Formula, Symmetry, Case, Theory, Remark, Result, measured
TiPt2Al4, R-3m, -, rSCAN, -, net magnetization 0.13 μB/atom, -
tetragonal ordered SrZn₁.₅Cd₂.₅, No. 115, -, PET-MAD-S 1.6 (machine-learned potential), -, C44 22.02 GPa; Poisson's ratio (Hill) 0.331; longitudinal wave speed cL in a polycrystal 3.268 km/s; aggregate shear-wave velocity VS 1.642 km/s; Debye characteristic temperature from elastic data 189.9 K, -
trigonal MgCd₅Se₄Te₂, No. 156, uniaxial strain ε = -0.8% along [112̄0], PBEsol, -, energy relative to the unstrained structure 0.295 meV per atom; axial stress under uniaxial loading (tensile positive) -0.329 GPa, -
cubic PuBaO₃, No. 221, -, SevenNet-0 (machine-learned potential), -, V/N 17.2 Å3/atom, PuBaO3 (Pnma): volume 16.84 Å³/atom (diffraction)
orthorhombic PtVTa₅Sb, No. 25, -, r2SCAN, -, longitudinal wave speed cL in a polycrystal 4.619 km/s; aggregate shear-wave velocity VS 2.401 km/s; Debye characteristic temperature from elastic data 308.9 K, -
orthorhombic ZrHf₂N, No. 65, -, optB88-vdW, -, V/N 17.7 Å3/atom, -
orthorhombic PtNb₂W, No. 38, -, HSE03, -, average DOS within approximately ±0.2 eV of the Fermi level 0.809 states/eV per atom, -
Pb3SnS3Se, R3m, -, rSCAN, -, hole effective mass (harmonic mean over directions) 0.110 m_0, -
rhombohedral Mn₃CaSiGe₃O₁₂, No. 148, -, PET-OMat-S (machine-learned potential), not the ground state; without LO-TO splitting, highest optical phonon frequency at Γ 709 cm⁻¹, -
orthorhombic AgH₂OCl, No. 51, -, r2SCAN, -, V/N 13.8 Å3/atom, -
tetragonal Cs₂GeCl₅Br, No. 107, uniaxial strain ε = +1.5% along [001], LDA, -, calculated direct band gap 1.902 eV, -
monoclinic CoSr₂N₂O₈, No. 12, P = 4 GPa, r2SCAN, "doubtful: the cells may be in different spin or electronic states, so their differences needn't come from the stated change", a-axis lattice constant 11.24 angstrom; lattice parameter b 4.745 angstrom; lattice parameter c 6.179 angstrom; ρ_calc 4.052 g/cc; average nearest-neighbor distance 1.584 angstrom; shortest O–neighbor distance in the first coordination shell 1.310 angstrom, -